DFT results

- Pt2PdTe3Se3 (R3): HSE12 calculated Eg 0.00 eV
- nickel carbodiimide (R-3m), (0001) in-plane biaxial strain of -3%: HSE06 (remark: doubtful: two programs disagree under PBEsol) calculated Eg 2.96 eV
- B1 yttrium nitride, uniaxially strained by +3% along [001]: TM calculated Eg 0.17 eV; vs measured: unstrained YN (Fm-3m): band gap = 1.5 eV
- intermetallic LaNi3Cu2 (P6/mmm), (0001) in-plane biaxial strain of +1.2%: HISS calculated Eg 0.00 eV; vs measured: unstrained LaNi3Cu2 (Haucke compound, P6/mmm): band gap = 0 eV (a metal, no gap)
- magnesium gold gallium sulfide (Mg2AuGaS4) (I-42m): PBE0 calculated Eg 3.21 eV
- NiSbAs (P2_1/c): LDA calculated Eg 0.00 eV
- rutile hafnium oxide: HSE06 calculated Eg 5.62 eV; vs measured: HfO2 (phase not stated): band gap = 5.68 eV
- CdHg3Zn2Se6 (P1): CAM-B3LYP calculated Eg 3.08 eV
- Sc3InB4 (Pmmm): HSE06 calculated Eg 0.00 eV
- lanthanum scandium indium nitride (LaSc2In2N5) (C2/m), in the unit cell of YSc2In2N5: HSE06 calculated Eg 2.35 eV
- In7As2Bi5 (R3m), in the unit cell of In7As2Sb5: N12 calculated Eg 0.00 eV
- intermetallic Au2CuZn4 (R-3m): HSE06 calculated Eg 0.00 eV
- ZrAlGe (P-62m): rSCAN calculated Eg 0.00 eV
- calcium tin lead telluride (Ca3Sn2PbTe6) (C2/m): r2SCAN+SOC (remark: doubtful: the gap is so narrow that the bands may be crossed or inverted) calculated Eg 0.12 eV
- In2PAs (P3m1), -1.2% biaxial strain in the (0001) plane: PBEsol (remark: doubtful: the gap is so narrow that the bands may be crossed or inverted) calculated Eg 0.05 eV
- intermetallic Rh2IrAl3 (P4/mmm): vdW-DF3-opt1 calculated Eg 0.00 eV
- La2FeZnO6 (R-3), at 20 GPa: r2SCAN-L calculated Eg 0.35 eV
- intermetallic Mg3RhAg2 (P4/mmm): HSE03 calculated Eg 0.00 eV
- RhAsSe (P2_13), at a pressure of 5 GPa: HSE06 calculated Eg 1.62 eV
- Pb4Bi2O (I4/mmm), on the lattice of Ca4Bi2O: PBEsol calculated Eg 0.00 eV
- In4N3As (Pmm2): HSE12s calculated Eg 0.00 eV
- scandium aluminum nitride (ScAlN2) (Pmc2_1): DD-r2SCANH calculated Eg 3.28 eV
- lithium copper bismuth sulfide (LiCu2BiS4) (I-42m), (001) in-plane biaxial strain of +1.5%: MS1 calculated Eg 0.00 eV
- tungsten boride (W3B2) (P4/mbm): LDA calculated Eg 0.00 eV
- Sn2GeS5Se (P3m1): r2SCAN calculated Eg 0.33 eV
- sodium barium lanthanum chloride (NaBaLaCl6) (P3), in the unit cell of NaBaLaBr6: DD-RSH-CAM calculated Eg 7.83 eV
- lithium strontium phosphide (LiSrP) (P-6m2): GW (G₀W₀@PBE) calculated Eg 1.33 eV
- strontium copper oxide (SrCu2O2) (I4_1/amd): PBEsol0 calculated Eg 3.85 eV; vs measured: band gap = 3.3 eV
- lanthanum fluoride selenide (P4/nmm), in the unit cell of YSeF: RS-DDH calculated Eg 1.49 eV; vs measured: unstrained LaSeF (P4/nmm): band gap = 2.2 eV
- PbSn (R-3m), -2% uniaxial strain along [1-100]: PBEsol calculated Eg 0.00 eV
- Zn2CdMg2PbSe6 (Cm): HLE16 calculated Eg 2.38 eV
- indium monosulfide (Pnnm), (100) in-plane biaxial strain of -3.6%, no out-of-plane cell relaxation: HSE06 (remark: doubtful: the result may owe much to the strain of another method's geometry) calculated Eg 2.31 eV; vs measured: unstrained InS (orthorhombic, Pnnm): band gap = 1.9 eV